Simulation summary

1. CdZn4Te5 [R3m]: r2SCAN meta-GGA ΔEf -0.56 eV/atom
2. Cd3OsHo4 [Im-3m, no. 229]: r2SCAN meta-GGA ρ 10.61 g/cm3, formation energy with respect to competing phases 94 meV/atom, density of states at the Fermi energy 0.51 per eV per atom
3. Li11Co6O18 [Fdd2]: r²SCAN+U ρ 4.19 g/cm3, formation energy with respect to competing phases 46 meV/atom
4. SnPb4Te5 [R-3m, no. 166]: r²SCAN+rVV10 shear modulus 28 GPa, Young's modulus 70 GPa
5. Heusler AlTiCu2: the RPA on formation and cohesion (on PBEsol's orbitals) E_coh (RPA) 3.82 eV/atom
6. MoNaK2F6 [Fm-3m, no. 225]: r2SCAN meta-GGA theoretical Eg^dir 3.13 eV
7. GaRhY [Pnma, no. 62]: DFT (PBE) incompressibility 109 GPa
8. TlIF6 [R3, no. 146]: r²SCAN, harmonic lowest Γ-point optical phonon frequency (r2SCAN, negative if imaginary) 46 cm^-1, r2SCAN wavenumber of the highest optical mode at Γ excluding the non-analytical term 590 cm^-1, softest cell-doubling zone-boundary phonon in r2SCAN (imaginary frequencies given as negative) -12 cm^-1, r2SCAN imaginary soft-mode frequency (most negative value, 0 if none) -12 cm^-1, maximum phonon wavenumber at the r2SCAN level 614 cm^-1
9. WTa4C5 [I4/m, no. 87]: DFT (PBE) average volume per atom 11.1 Å^3/atom
10. Nb6Mn3O11 [P-3m1, no. 164]: r²SCAN+U theoretical Eg^dir 0.97 eV
11. Na2BiSb [P4/mmm]: r²SCAN+rVV10 net magnetization 0.00 μB/atom
12. PtNi2Mn [P4/mmm, no. 123]: r2SCAN meta-GGA ρ 12.15 g/cm3, crystal binding energy relative to isolated atoms 4.91 eV/atom, density of states at the Fermi energy 0.47 per eV per atom
13. NbO [Pm-3m, no. 221]: r2SCAN meta-GGA εp of occupied O states -6.96 eV
14. Lu2PbSe4 [Cmcm, no. 63]: HSE06+D3 theoretical Eg^dir 2.32 eV, ρ 8.09 g/cm3, formation energy with respect to competing phases 10 meV/atom [lab value: Lu2PbSe4 (orthorhombic, Pnma): density 7.8206 g/cm³ (calculated from X-ray cell)]
15. Sc2Ni6B [Fm-3m]: r2SCAN meta-GGA net magnetization 0.09 μB/atom
16. CrCaNaF6 [P-31c, no. 163]: DFT (PBEsol) theoretical Eg^dir 2.39 eV
17. Ga3NiZr2 [P63/mmc, no. 194]: r2SCAN meta-GGA net magnetization 0.29 μB/atom
18. InPt6Sm [P4/mmm, no. 123]: r2SCAN meta-GGA ΔEf -0.71 eV/atom
19. spinel Rh2MgO4 [Fd-3m, no. 227]: DFT (PBE) average volume per atom 11.4 Å^3/atom [lab value: volume 11.08 Å³/atom (diffraction)]
20. YSr2SbO6 [P21/c, no. 14]: an optimally tuned hybrid (PBE-based, with a spin-orbit correction) theoretical Eg^dir − Eg (optimally tuned hybrid) 0.07 eV
21. NaCs6SbTe [P-6, no. 174]: r2SCAN meta-GGA ΔEf -0.63 eV/atom
22. Ir2FeNaO8 [P2/c, no. 13]: r²SCAN+U ΔEf -1.13 eV/atom
23. MnK2PoO6 [Fm-3m, no. 225]: PBE+U average volume per atom 13.6 Å^3/atom
24. NaNb(BO3)2 [R-3]: r2SCAN meta-GGA average volume per atom 10.9 Å^3/atom
25. Mn6Ru2Cu [I4/mmm], transition: Néel: PBE linear response linear-response Curie–Weiss temperature ΘCW -1846 K, magnon bandwidth from linear-response theory 220 meV, magnon velocity from linear response 60.3 km s⁻¹
26. CdCu3CsF12 [R3m, no. 160]: r2SCAN meta-GGA net magnetization 0.00 μB/atom
27. Sc4Ir7Sn6 [Im-3m]: DFT (PBE) ρ 11.69 g/cm3, formation energy with respect to competing phases 13 meV/atom, crystal binding energy relative to isolated atoms 5.72 eV/atom, density of states at the Fermi energy 0.42 per eV per atom
28. GeTa2O6 [Pmn21, no. 31]: r2SCAN meta-GGA ΔEf -2.56 eV/atom
29. CuPt-ordered InGaP2 [R3m]: r²SCAN+rVV10 net magnetization 0.00 μB/atom
30. MnSr2Li2O4F3 [P-421m, no. 113]: r²SCAN+U theoretical Eg^dir 2.44 eV
31. CrSbO4 [I41md, no. 109]: r²SCAN+U maximum magnetic moment on an individual atom 2.41 μB, saturation magnetization 0.00 T, min(E_non-FM) − EFM -8.6 meV per magnetic atom
32. PuAcO4 [R-3m, no. 166]: r2SCAN meta-GGA net magnetization 0.50 μB/atom